Computed values

[r2SCAN meta-GGA] h-MgO (space group P63/mmc), at 8 GPa (remark: without LO-TO splitting): top optical phonon = 592 cm⁻¹ [lab value: MgO (rocksalt, Fm-3m) at ambient pressure: highest zone-centre phonon 401 cm⁻¹ (powder, IR absorption)]
[PET-MAD-S 1.6 (machine-learned potential)] WC-type NbN (space group P-6m2), +1% biaxial strain in the (0001) plane (remark: without LO-TO splitting): top optical phonon = 505 cm⁻¹
[DFT-LDA] alpha-CsCl (remark: without LO-TO splitting): top optical phonon = 112 cm⁻¹ [lab value: CsCl (Pm-3m): highest zone-centre phonon 101 cm⁻¹ (film, far-infrared transmission)]
[DFT-LDA] Cr2SbBr2I (space group Pmm2) (remark: without LO-TO splitting): top optical phonon = 270 cm⁻¹
[PBE+D4] BaK3 (space group Fm-3m) (remark: without LO-TO splitting): top optical phonon = 82 cm⁻¹
[PET-OMAD-S (machine-learned potential)] SiGe (space group I-4m2) (remark: without LO-TO splitting): top optical phonon = 467 cm⁻¹ [lab value: Si0.5Ge0.5 (diamond-type random alloy, Fd-3m): highest zone-centre phonon 490 cm⁻¹ (film, 300 K, Raman scattering)]
[DFT-LDA] InSbSTe2, freestanding sheet (remark: without LO-TO splitting): top optical phonon = 233 cm⁻¹
[PET-OMAD-S (machine-learned potential)] HfMg (space group Cmcm) (remark: without LO-TO splitting): top optical phonon = 309 cm⁻¹
[MACE-MPA-0 (machine-learned potential)] TiTaNbC3 (space group P3m1) (remark: without LO-TO splitting): top optical phonon = 651 cm⁻¹
[DFT-LDA] Au5HI4 (space group I4/mmm) (remark: without LO-TO splitting): top optical phonon = 424 cm⁻¹
[PET-OMAD-S (machine-learned potential)] TaTi3Si2Ge2 (space group Pmmm) (remark: without LO-TO splitting): top optical phonon = 377 cm⁻¹
[DFT (PBEsol)] MgCdTe2 (space group P-4m2), -1.6% uniaxial strain along [001] (remark: doubtful: the differences between the cells may be largely numerical noise or rounding; without LO-TO splitting): top optical phonon = 266 cm⁻¹
[PET-OMat-S (machine-learned potential)] TaTiSi (space group P3212) (remark: without LO-TO splitting): top optical phonon = 309 cm⁻¹
[PET-MAD-S 1.6 (machine-learned potential)] Pb3Sn2ZnS6 (space group P4mm) (remark: without LO-TO splitting): top optical phonon = 338 cm⁻¹
[Stillinger-Weber (force field)] sphalerite (ZnS), -1% uniaxial strain along [111] (remark: without LO-TO splitting): top optical phonon = 475 cm⁻¹ [lab value: unstrained ZnS (F-43m): highest zone-centre phonon 278 cm⁻¹ (at 16 K, by Raman scattering)]
[DFT (PBEsol)] RuIr (space group P4/mmm), +1.5% shear strain between [001] and [110] (remark: without LO-TO splitting): top optical phonon = 186 cm⁻¹
[MACE-MPA-0 (machine-learned potential)] ScBiFe2O6 (space group C2/m) (remark: without LO-TO splitting): top optical phonon = 712 cm⁻¹
[r2SCAN meta-GGA] spinel Y2CdS4, +3% biaxial strain in the (001) plane (remark: without LO-TO splitting): top optical phonon = 323 cm⁻¹
[DFT (PBEsol)] InAlP2 (space group P-4m2), +0.5% uniaxial strain along [001] (remark: without LO-TO splitting): top optical phonon = 411 cm⁻¹
[r2SCAN meta-GGA] Rb4CdAsP (space group R3m) (remark: without LO-TO splitting): top optical phonon = 331 cm⁻¹
[PET-OMat-S (machine-learned potential)] NbP (space group I41md), +1% biaxial strain in the (001) plane, other dimensions held (remark: without LO-TO splitting): top optical phonon = 357 cm⁻¹ [lab value: unstrained NbP (I41md): highest zone-centre phonon 391 cm⁻¹ (single crystal, Raman at room temperature)]
[rVV10] Ga6N5As (space group R32) (remark: without LO-TO splitting): top optical phonon = 838 cm⁻¹
[GFN1-xTB (tight binding)] InGaPAs (space group P-4m2) (remark: without LO-TO splitting): top optical phonon = 348 cm⁻¹
[MEAM (force field)] rock-salt TiC (space group Fm-3m), +1.5% biaxial strain in the (001) plane, other dimensions held (remark: without LO-TO splitting): top optical phonon = 721 cm⁻¹
[rVV10] Ge2Au2Te5 (space group P-3m1) (remark: without LO-TO splitting): top optical phonon = 143 cm⁻¹
[DFT (PBE)] ScGaN2 (space group Pmmn), on the lattice of ScInN2 (remark: without LO-TO splitting): top optical phonon = 502 cm⁻¹
[MACE-MPA-0 (machine-learned potential)] TiTaNbCo9 (space group P4mm) (remark: without LO-TO splitting): top optical phonon = 272 cm⁻¹
[PET-OMat-S (machine-learned potential)] Pt2HfSi (space group P21/m) (remark: doubtful: it relaxed to a cell whose proportions differ from the given one's by over 8%; without LO-TO splitting): top optical phonon = 361 cm⁻¹
[DFT (PBE)] TaRe2 (space group I4/mmm) (remark: without LO-TO splitting): top optical phonon = 198 cm⁻¹
[DFT (PBE)] InAlPSb (space group Pmm2), -1% biaxial strain in the (001) plane (remark: without LO-TO splitting): top optical phonon = 358 cm⁻¹
[revPBE+D3(BJ)] trigonal Te (remark: without LO-TO splitting): top optical phonon = 128 cm⁻¹ [lab value: highest zone-centre phonon 140 cm⁻¹ (trigonal, 300 K, Raman scattering)]
[SevenNet-l3i5 (machine-learned potential)] Li2NbPO6 (space group R3) (remark: without LO-TO splitting): top optical phonon = 789 cm⁻¹